* HfGeO4 (hafnium germanate) [P-4m2], on the lattice of HfZrO4: GW (G0W0@PBE) calculated band-gap energy 0.7 eV
* Ba2Bi2O5 [P21/c], -2.4% biaxial strain in the (001) plane: PBE (remark: doubtful) hole eff. mass (directional harmonic avg.) 1.048 mₑ
* Ta2TiCN2 [Cm]: SevenNet-l3i5 (machine-learned potential) incompressibility 228 GPa
* LiBaF3 [Pm-3m]: HSE06@PBE calculated band-gap energy 8.9 eV; vs expt.: optical gap = 10.08 eV (single crystal, VUV absorption edge)
* PtNiSi2 [Pmc2_1], at 10 GPa: PET-OMAD-S (machine-learned potential) V/N 13 Å³ per atom
* TiSeTe [Pm]: LDA density of states within about 0.4 eV of the Fermi energy 0.467 states/eV per atom
* ordered Cd0.5Zn0.5S0.5Se0.5 [P3m1], +1% biaxial strain in the (0001) plane: PBE (remark: without LO-TO splitting) ω_max(Γ) 277 cm^-1
* ordered PtPdSi0.5Ge1.5 [Pm]: PBE V/N 16 Å³ per atom
* Heusler TaRu2Al, at 10 GPa: WC calculated band-gap energy 0.0 eV
* ordered Ni2Si0.5Ge0.5O4 [F-43m], -3% biaxial strain in the (001) plane: rigid-ion Morse (force field) strain energy per atom 19.08 meV per atom, average in-plane stress (tensile positive) -11.02 GPa
* In3PAs2 [Imm2]: PBE total energy with respect to the C2 configuration with 50% unlike-atom pairs -0.042 meV per atom
* BiSbSe2Te, two-dimensional (2D) nanosheet, +2.25% biaxial strain in its plane: rSCAN ionization energy 6.0 eV
* MnO (manganous oxide) [R-3m]: PBEsol cell parameter a 3.146 angstrom, lattice parameter c 7.284 angstrom, crystal density 5.662 g/cm3, average nearest-neighbor distance 2.184 angstrom, minimum first-shell coordination distance d_min of Mn 2.184 angstrom, distance from manganese to the furthest atom in its first coordination sphere 2.184 angstrom; vs expt.: a = 4.45 Å (NaCl type, rhombohedrally distorted); MnO (manganosite, Fm-3m): density = 5.36 g/cm³ (specific gravity of mineral)
* ordered Cd0.6Zn0.4S0.6Se0.4 [R3m]: PBEsol cell parameter a 4.065 angstrom, lattice parameter c 49.92 angstrom, crystal density 5.035 g/cm3, average nearest-neighbor distance 2.425 angstrom, minimum first-shell coordination distance d_min of Se 2.472 angstrom, distance from selenium to the furthest atom in its first coordination sphere 2.629 angstrom
* SnSi2C3 [Cmc2_1]: PBEsol softest optical mode frequency at q = 0 (negative if unstable) 140.9 cm^-1, mean clamped-ion dielectric constant 8.210, static refractive index n(0) averaged over directions 2.865
* ordered MoTe1.5S0.5, two-dimensional (2D) nanosheet, +1.2% biaxial strain in its plane: r²SCAN strain energy per atom 3.631 meV per atom, average in-plane stress (tensile positive) 1.376 N/m